{"compound": "BePt2Ti3", "space_group": "No. 11", "method": "r2SCAN+rVV10", "V/N [Å^3/atom]": 15.1}
{"compound": "Cu2Nb3S6", "space_group": "No. 8", "method": "DFT-r2SCAN", "V/N [Å^3/atom]": 17.6}
{"compound": "N3Sr2", "space_group": "No. 9", "system": "NSP calculation", "method": "DFT-r2SCAN", "V/N [Å^3/atom]": 17.3}
{"compound": "YHg2", "space_group": "P6/mmm", "method": "DFT-PBE", "V/N [Å^3/atom]": 24.4, "measured": "volume 23.23 Å³/atom (diffraction)"}
{"compound": "Mn2O5P", "space_group": "No. 141", "method": "DFT-PBE", "V/N [Å^3/atom]": 11.7}
{"compound": "LiTlHgTe2", "space_group": "I-4m2", "method": "HSEsol", "V/N [Å^3/atom]": 28.8}
{"compound": "CsHfKTe3", "space_group": "No. 63", "method": "DFT-PBE", "V/N [Å^3/atom]": 49.9}
{"compound": "CrO3V", "space_group": "No. 161", "method": "r2SCAN+rVV10", "V/N [Å^3/atom]": 9.7}
{"compound": "Ba4CoO5", "space_group": "No. 166", "method": "r2SCAN+U", "V/N [Å^3/atom]": 21.4}
{"compound": "Ca2AuBi", "space_group": "P21/m", "method": "DFT-r2SCAN", "V/N [Å^3/atom]": 28.5}
{"compound": "AlAs2LiSr", "space_group": "No. 10", "method": "DFT-r2SCAN", "V/N [Å^3/atom]": 22.8}
{"compound": "BaP4Pd4", "space_group": "No. 139", "system": "NSP calculation", "method": "r2SCAN+rVV10", "V/N [Å^3/atom]": 19.2}
{"compound": "Cs2InPd3Tl4", "space_group": "No. 166", "method": "DFT-r2SCAN", "V/N [Å^3/atom]": 30.5}
{"compound": "RbNaSrBr4", "space_group": "Imma", "method": "DFT-r2SCAN", "V/N [Å^3/atom]": 40.7}
{"compound": "Ti2RuBeP2", "space_group": "Pmc21", "method": "r2SCAN+rVV10", "V/N [Å^3/atom]": 12.7}
{"compound": "Cl7Mn2Rb3", "space_group": "No. 139", "method": "DFT-PBE", "V/N [Å^3/atom]": 28.4, "measured": "volume 27.78 Å³/atom (diffraction)"}
{"compound": "CoGaLuO4", "space_group": "No. 160", "method": "r2SCAN+U", "V/N [Å^3/atom]": 12.0}
{"compound": "Ba3Mn2O8", "space_group": "No. 166", "method": "r2SCAN+U", "V/N [Å^3/atom]": 15.6, "measured": "volume 15.53 Å³/atom (295 K, diffraction)"}
{"compound": "BaC2Ni6", "space_group": "No. 227", "method": "r2SCAN+rVV10", "V/N [Å^3/atom]": 13.3}
{"compound": "BiO4Rh", "space_group": "No. 109", "method": "DFT-r2SCAN", "V/N [Å^3/atom]": 12.3}
{"compound": "BiCl6Cs3", "space_group": "No. 14", "method": "DFT-PBE", "V/N [Å^3/atom]": 41.1, "measured": "BiCl6Cs3 (C2/c): volume 36.04 Å³/atom (diffraction)"}
{"compound": "BrClSr", "space_group": "No. 156", "method": "HSE06+D3", "V/N [Å^3/atom]": 32.6}
{"compound": "F6Pb2Zn", "space_group": "No. 41", "method": "DFT-HSE06", "V/N [Å^3/atom]": 14.9}
{"compound": "Bi3N3Sr11Te2", "space_group": "No. 123", "method": "r2SCAN+rVV10", "V/N [Å^3/atom]": 30.8}